DFT results

As measured, BaZrO3 (Pm-3m) has a volume of 14.73 Å³/atom (diffraction). According to PET-MAD-S 1.6+D3(BJ) (machine-learned potential), cubic BaZrO3 [Pm-3m] has a volume of 15 Å³/atom.
According to HSE03, InSb3Se3Te3 [Cm] has a calculated smallest direct gap of 0.751 eV.
According to LDA, ordered Zr0.25Ti0.75NCl [Cmm2] has a hole mass (harmonic mean over directions) of 0.366 m_e.
Experiment gives unstrained GaSe0.5S0.5 (alloy, P63/mmc) an electronic permittivity of 6.21 (single-oscillator fit of optical refractive index). According to PBE+D3(BJ), ordered GaSe0.5S0.5 [P63mc] (biaxially strained by +0.75% in the (0001) plane) (remark: doubtful) has a mean electronic relative permittivity of 7.209 and a long-wavelength refractive index (mean over directions) of 2.685.
At the PBE+U level, CuCoNiF6 [P42nm] shows a volume of 12 Å³/atom.
At the PBE+D3(BJ) level, Mg2SiO4 [Pbam] (at 7.5 GPa) (remark: doubtful: it includes the strain energy of another functional's geometry) shows an enthalpy relative to the Pnma structure of 72.86 meV/atom.
At the SevenNet-l3i5+D3(BJ) (machine-learned potential) level, BaPbTi2O6 [Amm2] shows a volume of 13 Å³/atom.
Experiment gives MnNiO3 (rhombohedral, R-3) a band gap of 2.2 eV (nanostructure, UV-visible absorption). At the PBE+U level, ilmenite-type MnNiO3 [R-3] (-1.6% biaxial strain in the (11-20) plane) shows a calculated band gap of 1.6 eV.
According to LDA, ordered GeSe0.75S0.25 [P-1] has a mean electron mass of 0.17 m_e.
According to PBEsol, HfCrN2 [P3m1] (remark: not the ground state) has a density of states within about 0.2 eV of the Fermi level of 0.587 states/eV per atom, a mean Fermi velocity of 3.469 10⁵ m/s, a spin polarisation near the Fermi level of -15.10 % and a largest spin moment on one atom of 1.950 μB.
According to r2SCAN, SrPbTi2O6 [P4mm] has a volume of 12 Å³/atom.
According to PBE, PdMn2 [P-3m1] (remark: not the ground state) has a density of states within about 0.2 eV of the Fermi level of 0.961 states/eV per atom, a mean Fermi velocity of 2.922 10⁵ m/s, a spin polarisation near the Fermi level of 8.16 %, a shear modulus (Hill average) of 53.12 GPa, a Young's modulus (Hill average) of 134.1 GPa and an elastic constant C11 of 185.9 GPa.
At the r2SCAN level, GaAlO3 [R3c] shows a volume of 9 Å³/atom.
At the PBEsol level, KScZr2O6 [I-42m] shows a density of 4.748 g/cm³, a mean distance to the nearest neighbour of 2.155 Å, a lattice constant a of 5.538 Å, a lattice constant c of 8.267 Å and a mean distance from the Zr site to its 6 nearest neighbours of 2.087 Å.
Measurements on SiSe2 (Ibam) find a volume of 28.25 Å³/atom (diffraction). According to vdW-DF-cx, SiSe2 [Ibam] has a volume of 28 Å³/atom.
At the r2SCAN level, ordered PbHf0.5Ti0.5O3 [P4/mmm] (remark: doubtful) shows a mean electron mass of 0.80 m_e.
According to RPBE, L10 NiCu (remark: doubtful) has a density of states within about 0.2 eV of the Fermi level of 1.194 states/eV per atom.
According to PBE, AgSbSeTe [P3m1] (biaxially strained by -2% in the (0001) plane) has an energy relative to the unstrained cell of 5.259 meV/atom and a mean in-plane stress, positive in tension of -1.589 GPa.
Experiment gives unstrained AuTeI (P21/c) an optical gap of 0.9 eV (approximate value, spectral reflectance). At the LDA level, AuTeI [P21/c] (biaxially strained by +3% in the (010) plane) shows a calculated band gap of 0.9 eV.
At the PBEsol level, VW [Cmmm] (biaxially strained by +2% in the (001) plane) shows a density of states at the Fermi level of 0.891 states/eV per atom, a mean Fermi velocity of 5.015 10⁵ m/s, an energy relative to the unstrained cell of 13.36 meV/atom and a mean in-plane stress, positive in tension of 7.451 GPa.
According to PET-OMAD-S+D3(BJ) (machine-learned potential), CdPbSSe [P3m1] (on the lattice of CdHgSSe) (remark: without LO-TO splitting) has a top optical phonon of 340 cm-1.
According to PBE, AgLiTa2O6 [Cmmm] (3 GPa) has a lattice constant a of 7.731 Å, a lattice constant b of 7.774 Å, a lattice constant c of 3.960 Å, a density of 7.993 g/cm³, a mean distance to the nearest neighbour of 2.083 Å and a shortest distance from Ag to its first shell of neighbours of 2.482 Å.
According to PBE, VNiSi [P-62m] (in the unit cell of VRuSi) has a mean distance to the nearest neighbour of 2.466 Å and a mean distance from the Ni site to its 4 nearest neighbours of 2.398 Å.
Measurements on NiHg (P4/mmm) find a volume of 13.99 Å³/atom (diffraction). At the LAK level, NiHg [Pm-3m] shows a volume of 17 Å³/atom.